Simulation summary

[HSE06] CdZnSe2 (P4/mmm): calculated VBM–CBM gap = 0.00 eV; vs lab value: CdZnSe2 (alloy, F-43m): band gap = 2.1 eV (experimental value quoted from Adachi's 2009 compilation)
[PET-MAD-S 1.6 (machine-learned potential)] Ti₂TaCu₃ (Cmmm) (remark: without LO-TO splitting): highest Γ-point phonon frequency = 237 1/cm
[r2SCAN] MoIr₂Co (Cmcm), (001)-plane biaxial strain: +0.75%: N(E) within ~0.2 eV of EF = 0.862 states/eV per atom, total energy per atom referenced to zero strain = 2.839 meV atom⁻¹, average in-plane stress (σxx + σyy)/2 (tensile > 0) = 4.553 GPa
[PBEsol] ZnTl3AsSe4 (P1), +1% biaxial strain in the (001) plane: volume per atom = 28.5 Å³ per atom
[EAM (force field)] Co2PdNi4 (I4mm): volume per atom = 11.6 Å³ per atom
[DD-r2SCANH] RbAs₄N₃O₆ (P6/mmm), constrained to the KAs₄N₃O₆ lattice: calculated VBM–CBM gap = 5.47 eV
[PET-OMat-S (machine-learned potential)] Sc₃Sn (Pm3̄m): volume per atom = 23.0 Å³ per atom
[r2SCAN] TaNbN (P4/nmm): elastic constant C33 = 403.8 GPa, elastic constant C44 = 93.65 GPa, Hill-averaged Poisson ratio = 0.314, polycrystalline longitudinal sound velocity = 5.893 km s⁻¹, polycrystalline shear wave velocity = 3.071 km s⁻¹, Debye temperature derived from elastic moduli = 433.8 K
[PBEsol] Pb₇In₃O₂ (Cmmm): ΔEf = -0.24 eV atom⁻¹
[PET-OMat-S (machine-learned potential)] Ir₂Co₃Ag (P3m1): lowest q = 0 optical phonon frequency ν_opt (minus sign if imaginary) = 47.11 1/cm
[PBE0] ScGa₂InN₄ (Pmm2): strong-absorption onset (α = 10 μm⁻¹) = 4.080 eV, power reflection coefficient at 589 nm = 16.25 %, optical constant n at 589 nm = 2.350, imaginary part of the refractive index at 589 nm = 0.000, optical constant n at 193 nm = 3.199, imaginary part of the refractive index at 193 nm = 0.956
[MS2] Mg₅Sn₃ (P4/mmm): N(E) within ~0.2 eV of EF = 0.412 states/eV per atom
[LDA] PbBi₂Te₂Se₂ (P2/m), uniaxial strain ∥ [100]: -1.5%: calculated VBM–CBM gap = 0.30 eV
[SevenNet-l3i5+D3(BJ) (machine-learned potential)] Rb2Sn2O3 (R-3m), +2.4% shear strain between [1-100] and [0001]: total energy per atom referenced to zero strain = 0.528 meV atom⁻¹, shear stress = 0.305 GPa
[r2SCAN] TaGeNi₁₂Ga₂ (I4/mmm), (001)-plane biaxial strain: -1.5%: out-of-plane strain normal to (001) = 1.994 %
[LAK] Fe₂PtAl₃ (P4/mmm) (remark: doubtful: it includes the strain energy of another functional's geometry): ΔEf = -0.26 eV atom⁻¹